Simulation summary

Task: estimate the SevenNet-0 (machine-learned potential) result for yttrium orthoferrite (space group Pm-3m, No. 221).
Answer: longitudinal sound velocity vl (polycrystalline) 7.067 km/s, isotropic aggregate VS 3.726 km/s and θD from the mean sound velocity 545.7 K
When YFeO3 (Pnma) is measured, the longitudinal speed of sound is 6.9 km/s (single crystal) and the transverse speed of sound is 4000 m/s, or 4 km/s.

Task: estimate the GGA-PBE result for strontium plumbate (space group Pm-3m, No. 221).
Answer: longitudinal sound velocity vl (polycrystalline) 4.965 km/s, isotropic aggregate VS 2.812 km/s and θD from the mean sound velocity 370.9 K

Q: What does CHGNet 0.3.0 (machine-learned potential) give for Cs2NaScF6 (space group Fm-3m, No. 225)?
A: The longitudinal sound velocity vl (polycrystalline) is 3.310 km/s, the isotropic aggregate VS is 1.730 km/s and the θD from the mean sound velocity is 219.1 K.

Task: estimate the Stillinger-Weber (force field) result for β-HgS (space group F-43m).
Answer: longitudinal sound velocity vl (polycrystalline) 3.622 km/s, isotropic aggregate VS 1.775 km/s and θD from the mean sound velocity 202.6 K
In the lab, HgS (cinnabar, P3121) shows a longitudinal speed of sound of 2.4 km/s and a transverse speed of sound of 1.27 km/s. In the lab, HgS (phase not stated) shows a Debye temperature of 152 K (calorimetric, extrapolated to 0 K).

Task: estimate the PET-MAD-S 1.6 (machine-learned potential) result for Y3GaP4 (space group Pm-3m, No. 221).
Answer: longitudinal sound velocity vl (polycrystalline) 5.735 km/s, isotropic aggregate VS 3.232 km/s and θD from the mean sound velocity 381.1 K

Q: What does PET-OMat-S (machine-learned potential) give for FeRhAl2 (space group Fm-3m, No. 225)?
A: The longitudinal sound velocity vl (polycrystalline) is 6.822 km/s, the isotropic aggregate VS is 3.837 km/s and the θD from the mean sound velocity is 545.6 K.

Q: What does SevenNet-l3i5 (machine-learned potential) give for NiTi2 (space group Fm-3m, No. 225)?
A: The longitudinal sound velocity vl (polycrystalline) is 4.434 km/s, the isotropic aggregate VS is 1.538 km/s and the θD from the mean sound velocity is 204.5 K.

Task: estimate the GGA-PBE result for TiCo2Al (space group P4/mmm, No. 123).
Answer: longitudinal sound velocity vl (polycrystalline) 6.741 km/s, isotropic aggregate VS 3.746 km/s and θD from the mean sound velocity 536.7 K

Task: estimate the LDA result for sodium antimonate (space group Pm-3m, No. 221).
Answer: longitudinal sound velocity vl (polycrystalline) 7.673 km/s, isotropic aggregate VS 4.572 km/s and θD from the mean sound velocity 663.8 K

Q: What does MACE-MPA-0 (machine-learned potential) give for antiperovskite Ti3InC?
A: The longitudinal sound velocity vl (polycrystalline) is 6.147 km/s, the isotropic aggregate VS is 3.589 km/s and the θD from the mean sound velocity is 479.4 K.

Task: estimate the rev-vdW-DF2 result for 2H-silicon carbide (started as wurtzite).
Answer: longitudinal sound velocity vl (polycrystalline) 12.06 km/s, isotropic aggregate VS 7.639 km/s and θD from the mean sound velocity 1144 K
Experiment gives SiC (3C, F-43m) a Debye temperature of 1200 K. Experiment gives SiC (phase not stated) a longitudinal speed of sound of 11.99 km/s (ceramic, armour-grade tile, density 3.152 g/cm3, ultrasonic) and a transverse speed of sound of 7.49 km/s.

Q: What does SevenNet-0 (machine-learned potential) give for cubic perovskite barium ruthenate (space group Pm-3m, No. 221)?
A: The longitudinal sound velocity vl (polycrystalline) is 5.450 km/s, the isotropic aggregate VS is 2.743 km/s and the θD from the mean sound velocity is 385.1 K.

Task: estimate the LDA result for gallium phosphide (on the lattice of InP).
Answer: longitudinal sound velocity vl (polycrystalline) 4.675 km/s, isotropic aggregate VS 3.358 km/s and θD from the mean sound velocity 370.3 K
When unstrained GaP (zincblende, F-43m) is measured, the Debye temperature is 450 K.

Q: What does SevenNet-l3i5 (machine-learned potential) give for silver?
A: The longitudinal sound velocity vl (polycrystalline) is 3.508 km/s, the isotropic aggregate VS is 1.476 km/s and the θD from the mean sound velocity is 189.4 K.
In experiments on Ag (Fm-3m), the longitudinal speed of sound is 3600 m/s (typical value), the transverse speed of sound is 1.66 km/s (polycrystal) and the Debye temperature is 226 K.

Q: What does PET-MAD-S 1.6 (machine-learned potential) give for Cs2CdPbI6 (space group Fm-3m, No. 225)?
A: The longitudinal sound velocity vl (polycrystalline) is 2.417 km/s, the isotropic aggregate VS is 1.255 km/s and the θD from the mean sound velocity is 116.3 K.

Q: What does MACE-MPA-0 (machine-learned potential) give for Li2Ca (space group Fd-3m, No. 227)?
A: The longitudinal sound velocity vl (polycrystalline) is 4.492 km/s, the isotropic aggregate VS is 2.530 km/s and the θD from the mean sound velocity is 275.1 K.